{"compound": "AlAgMgCaS4", "space_group": "I-4, #82", "method": "PBEsol", "V/N [Å3/atom]": 23}
{"compound": "HfSSe", "space_group": "P3m1, #156", "system": "at a pressure of 2 GPa", "method": "r2SCAN+D3(BJ)", "V/N [Å3/atom]": 23}
{"compound": "Na2YInI6", "space_group": "R3", "method": "LDA", "V/N [Å3/atom]": 37}
{"compound": "AlInZnSe2S2", "space_group": "C2, #5", "method": "PET-OMAD-S (machine-learned potential)", "V/N [Å3/atom]": 24}
{"compound": "monoclinic wolframite NbScO4", "method": "PBEsol", "V/N [Å3/atom]": 12}
{"compound": "Al5InN4As2", "space_group": "R3, #146", "system": "ε_biax = +2.4% in the (0001) plane", "method": "PBEsol", "V/N [Å3/atom]": 16}
{"compound": "FeLiBr4", "space_group": "I-4, #82", "method": "SCAN+rVV10", "remark": "doubtful: it relaxed to a cell whose proportions differ from the given one's by over 8%", "V/N [Å3/atom]": 29}
{"compound": "Cu2AuY3", "space_group": "P4/mmm, #123", "method": "HSE06", "V/N [Å3/atom]": 22}
{"compound": "InScS2", "space_group": "R-3m, #166", "method": "HSE03", "V/N [Å3/atom]": 23}
{"compound": "AuCs3C4N4", "space_group": "R3c, #161", "method": "PET-OMat-S (machine-learned potential)", "V/N [Å3/atom]": 26}
{"compound": "Cs4Ag2PAs", "space_group": "Amm2", "method": "PET-MAD-S 1.6 (machine-learned potential)", "V/N [Å3/atom]": 36}
{"compound": "SnSi7", "space_group": "P-4m2", "system": "+1.2% biaxial strain in the (001) plane", "method": "GFN1-xTB (tight binding)", "V/N [Å3/atom]": 23}
{"compound": "BaLiAs", "space_group": "P-6m2, #187", "method": "PET-MAD-S 1.6 (machine-learned potential)", "V/N [Å3/atom]": 27}
{"compound": "TlCs2PO4", "space_group": "Imm2, #44", "method": "PBEsol", "V/N [Å3/atom]": 21}
{"compound": "Zn2PdZr3", "space_group": "P4/mmm, #123", "method": "r2SCAN", "V/N [Å3/atom]": 18}
{"compound": "Cu2ZrY", "space_group": "Amm2, #38", "method": "PBEsol", "V/N [Å3/atom]": 19}
{"compound": "ZrSiC2", "space_group": "P3m1, #156", "system": "at a pressure of 10 GPa", "method": "PBEsol", "V/N [Å3/atom]": 12}
{"compound": "SnNbHfS6", "space_group": "R3, #146", "method": "vdW-DF3-opt1", "V/N [Å3/atom]": 22}
{"compound": "SrCO3", "space_group": "R3m, #160", "system": "+2% uniaxial strain parallel to [1-100]", "method": "HSE06", "V/N [Å3/atom]": 13, "experiment": "unstrained SrCO3 (Pnma): volume = 12.76 Å³/atom (diffraction)"}
{"compound": "GaIn4P3Sb2", "space_group": "R3m, #160", "system": "ε_biax = +1.6% in the (11-20) plane", "method": "r2SCAN", "V/N [Å3/atom]": 29}
{"compound": "RbAlO2", "space_group": "I-42d", "method": "AM05", "V/N [Å3/atom]": 16, "experiment": "RbAlO2 (Fd-3m): volume = 15.47 Å³/atom (diffraction)"}
{"compound": "GeC", "space_group": "P42/mnm, #136", "method": "r2SCAN", "V/N [Å3/atom]": 13}
{"compound": "ZnInSn", "space_group": "P4/nmm", "method": "PET-OMAD-S (machine-learned potential)", "V/N [Å3/atom]": 23}
{"compound": "Ga3AlCaO7", "space_group": "P1, #1", "method": "PBEsol", "V/N [Å3/atom]": 13}
{"compound": "Ta4Au", "space_group": "I4/m", "method": "r2SCAN+SOC", "V/N [Å3/atom]": 18}
{"compound": "PtAu2Al", "space_group": "I4/mcm", "method": "PBEsol", "V/N [Å3/atom]": 16}
{"compound": "NbHf2VC4", "space_group": "Cmmm, #65", "method": "r2SCAN", "V/N [Å3/atom]": 11}
{"compound": "NbWO4", "space_group": "Cmmm", "method": "PBEsol", "V/N [Å3/atom]": 11}
{"compound": "Ga2CuRh4Cr", "space_group": "P4/mmm, #123", "system": "at a pressure of 7.5 GPa", "method": "PET-OMat-S (machine-learned potential)", "V/N [Å3/atom]": 13}
{"compound": "SrMgC2O6", "space_group": "R-3", "method": "HSE06", "V/N [Å3/atom]": 12}
{"compound": "InPtTi6", "space_group": "Pm-3, #200", "method": "PBEsol", "V/N [Å3/atom]": 16}
{"compound": "Ag2LiPd3Sc6", "space_group": "Immm, #71", "method": "r2SCAN+D3(BJ)-ATM", "V/N [Å3/atom]": 18}